Within DFT (LDA), InSb (P-6m2) is found to have a density of states within about 0.2 eV of the Fermi level of 0.485 states/eV per atom. rhombohedral InPbSe (#166) was studied in DFT (LDA) (remark: doubtful: it relaxed to a cell whose proportions differ from the given one's by over 8%), where its formation energy equals -0.17 eV/atom. wurtzite GaP ([1-100] axis strained uniaxially by +1%) was studied in GFN1-xTB (tight binding), where its volume equals 22.6 Å³/atom. In the lab, unstrained GaP (F-43m) shows a volume of 20.24 Å³/atom (diffraction). tetragonal CaMgNb<sub>2</sub>P<sub>4</sub> (#123) was studied in MACE-MPA-0 (machine-learned potential) (remark: without LO-TO splitting), where its highest zone-center phonon equals 420 cm-1. Within HSE06@PBE, SnSi3C4 (P-43m) (+1.6% uniaxial strain along [111]) is found to have a computed smallest direct gap of 2.472 eV. Within MACE-MPA-0 (machine-learned potential), trigonal SnCd<sub>5</sub>O<sub>6</sub> (#157) is found to have a lowest optical phonon at the zone centre (negative if imaginary) of 52.61 cm⁻¹. Ba2AlTaO6 (P4/mmm) (+2% biaxial strain in the (001) plane) was studied in DFT-r2SCAN (remark: doubtful), where its hole mass (harmonic mean over directions) equals 1.425 m_e. hexagonal diamond Si ((0001) plane strained biaxially by +4.5%) was studied in EDIP (force field) (remark: without LO-TO splitting), where its highest zone-center phonon equals 624 cm-1. Experiment gives unstrained Si (4-layer polytype, P63/mmc) a highest zone-centre phonon of 516 cm⁻¹ (powder, Raman at room temperature). tetragonal LaMn<sub>2</sub>Si<sub>2</sub> (#139) was studied in DFT-PBEsol, where its magnetic moment equals 0.67 μB/atom. Measurements on LaMn2Si2 (I4/mmm) find a net moment of 0.688 μB/atom (give or take 0.08, the ferromagnetic component of a canted order, at 3 K, by neutron diffraction, on a powder). tetragonal CuAlSiSe<sub>4</sub> (#82) ((001) plane strained biaxially by -3%) was studied in B3LYP, where its computed smallest direct gap equals 3.172 eV. Within DFT-r2SCAN, tetragonal InGaP<sub>2</sub> (#115) is found to have an electron effective mass of 0.10 m_e. Experiment gives InGaP2 (alloy, F-43m) an electron mass of 0.092 m_e (film, optically detected cyclotron resonance). Within PET-OMat-S (machine-learned potential), monoclinic NbTi<sub>3</sub>O<sub>8</sub> (#12) is found to have a volume of 11.1 Å³/atom. tetragonal Pb<sub>2</sub>ZrTiO<sub>6</sub> (#99) was studied in HSE03, where its computed band gap equals 3.43 eV. Within revPBE, a nanosheet of WTiSe<sub>3</sub>Te (in-plane strain: -1.5%, biaxial) (remark: doubtful) is found to have a work function of 5.27 eV. Within DFT-PBEsol, trigonal In<sub>2</sub>Ga<sub>3</sub>YN<sub>6</sub> (#156) ((0001) plane strained biaxially by +0.75%) is found to have a lattice constant a of 3.419 Å, a lattice constant c of 16.49 Å, a density of 6.085 g/cm³, a mean distance to the nearest neighbour of 2.008 Å, a shortest distance from Y to its first shell of neighbours of 2.150 Å and a longest distance from Y to its first shell of neighbours of 2.291 Å. monoclinic InGa<sub>2</sub>AlAs<sub>4</sub> (#6) was studied in PBE+D3, where its hole mass (harmonic mean over directions) equals 0.077 m_e. orthorhombic W<sub>3</sub>GeSi<sub>5</sub> (#42) ([001] axis strained uniaxially by -2%) was studied in DFT-r2SCAN, where its lattice constant a equals 4.590 Å, its lattice constant b equals 13.76 Å, its lattice constant c equals 7.705 Å, its density equals 10.43 g/cm³, its mean distance to the nearest neighbour equals 2.553 Å and its shortest distance from Si to its first shell of neighbours equals 2.535 Å. rhombohedral ScAlN<sub>2</sub> (#166) was studied in DFT-PBEsol, where its volume equals 9.7 Å³/atom. hexagonal Hf<sub>2</sub>TaNbN<sub>4</sub> (#187) was studied in DFT-r2SCAN, where its lattice constant a equals 3.032 Å, its lattice constant c equals 11.09 Å, its density equals 12.91 g/cm³ and its mean distance to the nearest neighbour equals 2.221 Å. monoclinic Sc<sub>5</sub>In<sub>2</sub>N<sub>7</sub> (#12) was studied in DFT-r2SCAN (remark: doubtful: it includes the strain energy of another functional's geometry), where its formation energy equals -1.52 eV/atom. cubic MgZnAl<sub>4</sub>O<sub>8</sub> (#216) (external pressure of 5 GPa) was studied in DFT-PBE, where its lattice constant a equals 8.102 Å, its density equals 4.066 g/cm³, its mean distance to the nearest neighbour equals 1.924 Å, its shortest distance from Al to its first shell of neighbours equals 1.917 Å, its longest distance from Al to its first shell of neighbours equals 1.924 Å and its change in volume equals -2.525 %. Within SevenNet-0 (machine-learned potential), cubic AlP is found to have a volume of 20.8 Å³/atom. monoclinic ZnSiO<sub>3</sub> (#12) was studied in DFT (LDA), where its volume equals 9.2 Å³/atom. Experimentally, ZnSiO3 (C2/c) has a volume of 11.05 Å³/atom (diffraction). cubic Mg<sub>4</sub>TiSnO<sub>8</sub> (#216) was studied in rigid-ion Morse (force field), where its longitudinal speed of sound in a polycrystal equals 7.497 km/s, its transverse speed of sound in a polycrystal equals 3.848 km/s and its elastic Debye temperature equals 573.0 K. monoclinic PdNi<sub>3</sub>Si<sub>4</sub> (#6) ([100] axis strained uniaxially by -1%) was studied in GFN1-xTB (tight binding) (remark: doubtful: it relaxed to a cell whose proportions differ from the given one's by over 8%), where its energy relative to the unstrained cell equals 0.578 meV/atom and its uniaxial stress, positive in tension equals -0.852 GPa. Within DFT-r2SCAN, monoclinic CoFe (#11) (remark: doubtful: it includes the strain energy of another functional's geometry) is found to have a formation energy of -0.12 eV/atom. A nanosheet of Sb<sub>2</sub>Te<sub>3</sub> (in-plane strain: +1.5%, biaxial) was studied in HSEsol, where its ionization potential equals 5.49 eV. SrNbO3 (P4/mbm) was studied in LDA (VWN), where its density of states within about 0.2 eV of the Fermi level equals 0.245 states/eV per atom. Within DFT-PBE, Na2ZnHfO4 (C2/m) (+1.2% shear strain between [010] and [100]) is found to have a computed band gap of 2.88 eV. Within HSE06@PBE, monoclinic Li<sub>2</sub>HfO<sub>3</sub> (#12) is found to have a computed smallest direct gap of 6.524 eV. Within DFT-PBEsol, hexagonal Zr<sub>3</sub>C<sub>2</sub> (#194) (fixed Ta<sub>3</sub>C<sub>2</sub> cell) is found to have a mean distance to the nearest neighbour of 2.178 Å and a mean distance from the Zr site to its first shell of neighbours of 2.209 Å. rhombohedral ZnSiN<sub>2</sub> (#166) ((0001) plane strained biaxially by -3%) was studied in DFT-PBEsol, where its volume equals 8.1 Å³/atom.